First-principles data

Measurements on GeTe (R3m) find a formation enthalpy of -49.5 kJ/mol (powder, 298 K). Within DFT-r2SCAN, rhombohedral GeTe is found to have an E_form of -0.03 eV/atom.
Hf2Ta2TeSe [Pmma] was studied in DFT-PBE, where its cell volume per atom equals 23.8 Å3/atom.
LiMgMnTe3 [Cm] was studied in DFT-r2SCAN, where its E_form equals -0.73 eV/atom.
Within DFT-r2SCAN, Li5CuO3 [Cmme] is found to have a cell volume per atom of 8.7 Å3/atom.
Within DFT-PBE, RuGa2 [P6_222] is found to have a magnetic moment of 0.00 μ_B/atom.
RuIrO4 [I4_1md] was studied in DFT-r2SCAN, where its cell volume per atom equals 10.5 Å3/atom.
Rb4CuO2I2 [Ibam] was studied in r²SCAN+rVV10, where its E_form equals -1.37 eV/atom.
Within DFT-PBE, Fe2CrGe [I4/mmm] is found to have a calculated energy band gap of 0.00 eV.
As measured, PdTe2 (P-3m1) has a formation enthalpy of -75.75 kJ/mol (298.15 K, solution calorimetry). Within r²SCAN+rVV10, 1T-PdTe2 is found to have an E_form of -0.35 eV/atom.
Within DFT-r2SCAN, Mn2Th4Sb3N4 [I4/mmm] is found to have a cell volume per atom of 21.9 Å3/atom.
Within r²SCAN+rVV10, Ag2ZnSe2 [P-4m2] is found to have a magnetic moment of 0.00 μ_B/atom.
Within DFT-r2SCAN, NaNi3ScO5 [P2/m] is found to have a magnetic moment of 0.00 μ_B/atom.